MnP-type CoP by revPBE+D3 => bulk modulus K 228 GPa
211 MAX phase Ti2AlC by vdW-DF3-opt2 => bulk modulus K 142 GPa; vs lab value: bulk modulus = 144 GPa (polycrystal, ultrasonic speeds of sound)
CsCl-type TlBr by BLYP => bulk modulus K 16 GPa; vs lab value: bulk modulus = 21.3 GPa (CsCl structure, 300 K, isothermal, corrected from adiabatic value)
smithsonite (ZnCO3) by PBE0 => bulk modulus K 129 GPa; vs lab value: bulk modulus = 124 GPa (compression equation of state)